Calculated properties

| compound | space group | system | method | remark | result | measured |
|---|---|---|---|---|---|---|
| Sn4Ag2HfCa | P4/mmm, No. 123 | - | DFT-r2SCAN | - | theoretical electronic band gap 0.00 eV | - |
| Ni2CoRu | Cc, No. 9 | -2.4% strain applied along the [100] axis | DFT-PBE | - | volume per atom 11.6 Å³ per atom | - |
| GaAl4 | I4/mmm | - | MACE-MPA-0 (machine-learned potential) | - | volume per atom 16.7 Å³ per atom | - |
| InScSiGeO7 | P1, No. 1 | (001) plane strained biaxially by +2.4% | DFT-PBEsol | doubtful | reciprocal of the direction-averaged inverse hole effective mass 2.175 m0 | - |
| Al2TeSe | R3m, No. 160 | - | rev-vdW-DF2 | without LO-TO splitting | highest-frequency Γ mode without LO–TO splitting 438 cm^-1 | - |
| AlGa2As3 | P3m1, No. 156 | ordered, space group P3m1, 33% unlike pairs | PET-MAD-S 1.6 (machine-learned potential) | - | volume per atom 22.9 Å³ per atom | - |
| D019 MoRh3 | P63/mmc | - | DFT-PBE | - | mass density 11.76 g/cm³; ⟨dNN⟩ 2.698 Å; unit-cell edge length a 5.498 Å; lattice constant c 4.367 Å; ⟨dNN⟩ (Rh site, 12-fold coordination) 2.724 Å | a = 5.456, c = 4.35 Å |
| MoW3Se4Te4 | Cm, No. 8 | - | MACE-MPA-0+D3(BJ) (machine-learned potential) | - | formation energy from the elements -0.36 eV atom⁻¹ | - |
| GaFe3C | Pm-3m, No. 221 | - | DFT-PBEsol | without LO-TO splitting | highest-frequency Γ mode without LO–TO splitting 697 cm^-1 | - |
| In6PNAs4 | Pmm2, No. 25 | (001) plane strained biaxially by -2.4% | PET-OMat-S (machine-learned potential) | - | strain energy 7.218 meV per atom; average in-plane stress (tensile positive) -1.897 GPa | - |
| InSb | Pmmn, No. 59 | - | DFT-PBE | - | density of states within about 0.2 eV of the Fermi energy 0.428 states/eV per atom; avg. Fermi velocity vF 10.10 10⁵ m/s | - |
| CdP2 | Pna2_1, No. 33 | - | PET-MAD-S 1.6 (machine-learned potential) | - | formation energy from the elements -0.20 eV atom⁻¹ | - |